DFT results

| Compound | Symmetry | Case | Method | Remark | Highest Γ-point phonon frequency [cm^-1] | experiment |
|---|---|---|---|---|---|---|
| CaPdTe | F-43m | - | rVV10 | without LO-TO splitting | 179 | - |
| NiPt3Al8 | Pm-3m | - | EAM (force field) | without LO-TO splitting | 312 | - |
| delafossite AgInO2 | R-3m | -3% uniaxial strain along [11-20], other dimensions held | HSE | without LO-TO splitting | 637 | unstrained AgInO2 (3-layer polytype, R-3m): highest zone-centre phonon 614 cm⁻¹ (powder, Raman) |
| ZrTiAg | I4mm | - | GGA-PBEsol | without LO-TO splitting | 249 | - |
| Ti2PdAg | Fm-3m | - | GGA-PBEsol | without LO-TO splitting | 206 | - |
| Mg2CuAlSe4 | I-42m | +3% biaxial strain in the (100) plane, other dimensions held | SOGGA | without LO-TO splitting | 325 | - |
| ordered PbSe0.8Te0.2 | R-3m | - | GGA-PBEsol | without LO-TO splitting | 145 | - |
| TiRhCu2 | P4/mmm | - | HISS | without LO-TO splitting | 248 | - |
| Al3Y | Pm-3m | on the lattice of Mg3Y | rev-vdW-DF2 | without LO-TO splitting | 176 | - |
| PdNiIn2 | P4/mmm | - | PET-OMat-S (machine-learned potential) | without LO-TO splitting | 158 | - |
| Zr3MoIr2 | Cmmm | on the lattice of Ti3MoIr2 | HSE | without LO-TO splitting | 311 | - |
| BiGaO2S | P4mm | - | GGA-PBEsol | without LO-TO splitting | 509 | - |
| Ti7Mo | P4/mmm | - | HSE | without LO-TO splitting | 261 | - |
| Zr3TiN | Pm-3m | - | HSE | without LO-TO splitting | 523 | - |
| Zr2VAl3 | R-3m | +2.4% uniaxial strain along [0001] | HSE | without LO-TO splitting | 456 | - |
| SrInF6 | Fm-3m | on the lattice of CaInF6 | r²SCAN | without LO-TO splitting | 577 | - |
| KCoO2 | P4/nmm | +1% biaxial strain in the (001) plane | GGA-PBEsol | not the ground state; without LO-TO splitting | 754 | - |
| Rb2WOCl5 | I4mm | - | GGA-PBEsol | without LO-TO splitting | 949 | - |
| AgLu2AsSe2 | I-4m2 | on the lattice of AgIn2AsSe2 | GGA-PBEsol | without LO-TO splitting | 218 | - |
| GaBP2 | R3m | +1% biaxial strain in the (0001) plane | GGA-PBEsol | without LO-TO splitting | 721 | - |
| Hf3ZrCN3 | Pm-3m | +1.6% biaxial strain in the (110) plane, other dimensions held | GGA-PBEsol | without LO-TO splitting | 557 | - |
| Ti2FeH2 | I4/mmm | - | HSE | without LO-TO splitting | 1323 | - |
| CsZnAs | P-6m2 | - | HSE | without LO-TO splitting | 231 | - |
| TaRhAgCu | F-43m | - | HISS | without LO-TO splitting | 191 | - |
| AgRbBi2S4 | C2 | - | r²SCAN | without LO-TO splitting | 304 | - |
| SrYScTe4 | P2/m | +2.4% biaxial strain in the (001) plane, other dimensions held | PET-OMAD-S (machine-learned potential) | without LO-TO splitting | 209 | - |
| CsClF2 | R-3m | - | PET-MAD-S 1.6 (machine-learned potential) | without LO-TO splitting | 446 | - |
| Ta2Au | Fmmm | - | r²SCAN | without LO-TO splitting | 181 | - |
| Ca2AgAs | Fm-3m | - | PBEsol+D3 | without LO-TO splitting | 188 | - |
| SnZrPb2O7 | C2 | - | HSE | without LO-TO splitting | 691 | - |
| Sn2C | I-4m2 | - | r²SCAN | without LO-TO splitting | 648 | - |
| ordered CdS0.5Se0.25Te0.25 | R3m | +0.75% uniaxial strain along [1-100] | Stillinger-Weber (force field) | without LO-TO splitting | 360 | - |